Compound  Symmetry  Method  Rigidity modulus [GPa]  Elastic modulus [GPa]  measured
Ni2ReNb5B6  #38  DFT (r2SCAN)  198  482  -
La2Ba3Ge2Se4  #166  DFT (PBEsol)  25  65  -
TiRh2MgO6  #7  r2SCAN+U  87  231  -
Fe2CoAs2P4  P-1  DFT (r2SCAN)  141  332  -
Sn19Zn4Sr3Ba  #161  r2SCAN+rVV10  19  48  -
CaCo2Si2  I4/mmm  DFT (PBEsol)  86  210  -
Hf4CN2  #12  DFT (r2SCAN)  136  339  -
CrCuTe2  #164  DFT (r2SCAN)  19  52  -
VMn2O6  #136  r2SCAN+U  128  325  -
CsAlTe2  C2/c  DFT (r2SCAN)  9  24  -
Ti3HfPb4O12  #107  DFT (r2SCAN)  47  118  -
Cs2GeCl4  #63  r2SCAN+rVV10  7  19  -
TiZrSc  #187  r2SCAN+rVV10  54  130  -
Nb2O5  #14  DFT (r2SCAN)  64  166  Nb2O5 (P2/m): shear modulus = 58.5 GPa (polycrystal, 295 K, sonic resonance); Nb2O5 (phase not stated): Young's modulus = 171 GPa (ceramic, 298 K, extrapolated to zero porosity)
Bi2AlGa  #122  r2SCAN+rVV10  25  64  -
Ni2La5B2N5  #139  DFT (r2SCAN)  73  189  -
SrPo4Te3  #221  DFT (PBEsol)  10  27  -
Sn2NbTa5  #115  DFT (r2SCAN)  40  111  -
Al2PtLi  #225  DFT (r2SCAN)  69  177  -
VAg3O4  #15  r2SCAN+U  13  37  -
SiO2  #5  DFT (r2SCAN)  24  49  SiO2 (amorphous, fused silica): Young's modulus = 72 GPa (fibre); SiO2 (amorphous, glass): shear modulus = 31 GPa
Pd2Si  #62  DFT (r2SCAN)  47  130  -
AuSbS2  #152  DFT (r2SCAN)  13  33  -
Al4Cu  #129  DFT (r2SCAN)  51  130  -
Mo2Bi6TeO18  #1  DFT (r2SCAN)  51  117  -
ReCuO4  #152  r2SCAN+U  4  11  -
TcLaO5  #63  DFT (r2SCAN)  21  56  -
CoNi2Ga2Ge  Amm2  DFT (r2SCAN)  91  229  -
PtGeO4  #10  DFT (r2SCAN)  116  302  -
CrO2  #60  DFT (r2SCAN)  127  325  -
LiMn3Ge2Te6  R-3m  DFT (r2SCAN)  24  60  -
Ru6ThY2  #15  DFT (PBEsol)  38  107  -